Computed values

Ca4PrO(BO3)3 [Cm] was studied in revPBE+D3 (remark: 4f levels left out), where its calculated band gap equals 4.7 eV. Within r2SCANh, monoclinic ZnWO4 [No. 13] (remark: the highest of several in any direction) is found to have a LO phonon at Γ of 919 cm⁻¹. In the lab, TlI (Pm-3m) shows a = 4.2 Å (cP2). CsCl-type TlI was studied in PBE+D3, where its lattice constant a equals 4.192 Å. K4Nb2S11 [Pca21] was studied in r2SCAN+rVV10, where its energy of formation equals -1.1 eV per atom. In the lab, Mg3Bi2 (P-3m1) shows a = 4.666, c = 7.401 Å (D5_2 (La2O3 type)). α-Mg3Bi2 [No. 164] was studied in PBE+D3, where its lattice constant a equals 4.627 Å and its lattice constant c equals 7.315 Å. Measurements on FeB (Pnma) find an ordered moment of 1.1 μB (for Fe, 4 K, magnetisation). Within r2SCAN0, B27 FeB is found to have a spin moment of Fe of 3.16 μB. α-GaTe was studied in DFT (PBE) (remark: the highest polar mode's), where its TO phonon at Γ equals 260 cm⁻¹. When Cs2HgSn3Se8 (P212121) is measured, the band gap is 1.96 eV (orthorhombic). orthorhombic Cs2HgSn3Se8 [No. 19] (geometry: r2SCAN-rVV10) was studied in G0W0@r2SCAN, where its calculated least direct gap equals 2.26 eV.